Simulation summary

r2SCAN meta-GGA run on ZrTi3Nb2N6 (space group P4/mmm), +4.5% strain applied along the [100] axis finished: calculated energy band gap = 0.00 eV
r2SCAN meta-GGA run on Zn4TeSe3 (space group P-43m) (remark: without LO-TO splitting) finished: maximum zone-center phonon frequency (no LO-TO splitting) = 201 cm^-1
SevenNet-l3i5+D3(BJ) (machine-learned potential) run on rhombohedral Sb2Se3 finished: C44 = 31.30 GPa
r2SCAN meta-GGA run on PNbS4 (space group I-4), -2% biaxial strain parallel to (001) finished: strain energy = 0.754 meV per atom, mean in-plane normal stress in the tension-positive convention = -0.227 GPa
DFT (PBE) run on NaLaZr2O6 (space group Imm2), +2.4% biaxial strain parallel to (001) finished: calculated energy band gap = 3.58 eV
DFT (PBE) run on Zr3TiN4 (space group Pmmm), +1.6% biaxial strain parallel to (010) finished: density of states within about 0.2 eV of the Fermi energy = 0.387 states/eV per atom, strain energy = 9.487 meV per atom, mean in-plane normal stress in the tension-positive convention = 8.066 GPa
DFT (PBE) run on CoAgAlAs (space group Pm), -1.5% biaxial strain parallel to (001) finished: density of states within about 0.2 eV of the Fermi energy = 0.557 states/eV per atom, strain energy = 2.813 meV per atom, mean in-plane normal stress in the tension-positive convention = -2.048 GPa
GFN1-xTB (tight binding) run on Ga2AlPAs2 (space group C2) finished: cell volume per atom = 22.7 Å^3/atom
DFT (PBEsol) run on CsTlAs2F12 (space group P-1) finished: cell volume per atom = 16.3 Å^3/atom
WC run on BaSrTi2O6 (space group Fm-3m), +1.5% biaxial strain parallel to (001) finished: strain energy = 6.105 meV per atom, mean in-plane normal stress in the tension-positive convention = 5.163 GPa
PBE+SOC run on rock-salt CaS finished: cell volume per atom = 23.4 Å^3/atom [expt.: volume 23.03 Å³/atom (diffraction)]
DFT (PBEsol) run on NaMnO2 (space group P2/c) (remark: doubtful) finished: harmonic average of the effective mass of holes over crystal directions = 0.847 m_e
DFT (PBEsol) run on In2GaP3 (space group I-4m2), -1% biaxial strain parallel to (110) finished: cell volume per atom = 23.3 Å^3/atom
DFT (PBEsol) run on SnSi4C5 (space group R3m), +1.2% biaxial strain parallel to (11-20) finished: electron band mass = 0.37 m_e
DFT (PBEsol) run on CoNi2Pd2 (space group R3m) finished: net magnetization = 0.76 μB/atom
DFT (PBE) run on Fe7Co4Mn3 (space group P4/mmm) finished: unit-cell edge length a = 2.833 Å, unit-cell edge length c = 19.91 Å, crystallographic density Dx = 8.225 g/cc, average nearest-neighbor distance ⟨dNN⟩ = 2.446 Å
GFN1-xTB (tight binding) run on SiGe (space group I-4m2) finished: cell volume per atom = 17.9 Å^3/atom
DFT (PBEsol) run on NaCrNbS4 (space group P2/m) finished: net magnetization = 0.35 μB/atom
DFT (PBE) run on InPO4 (space group Cmmm) finished: formation energy per atom = -1.48 eV per atom
AM05 run on InSn (space group C222) finished: cell volume per atom = 27.0 Å^3/atom
DFT (PBEsol) run on Ga5Al5C6N2 (space group P3m1) finished: calculated energy band gap = 0.63 eV
DFT (PBE) run on InAl2N3 (space group P3m1) finished: calculated energy band gap = 1.17 eV
DFT (PBEsol) run on SrSc2HfO6 (space group Pmc21) finished: crystallographic density Dx = 6.269 g/cc, average nearest-neighbor distance ⟨dNN⟩ = 2.093 Å, unit-cell edge length a = 8.074 Å, lattice parameter b = 5.317 Å, unit-cell edge length c = 5.578 Å, average distance from the Hf site to its 6 nearest neighbors = 2.194 Å
DFT-LDA run on Pb2HfNbO6 (space group P4/mmm), P = 5 GPa finished: density of states within about 0.2 eV of the Fermi energy = 0.370 states/eV per atom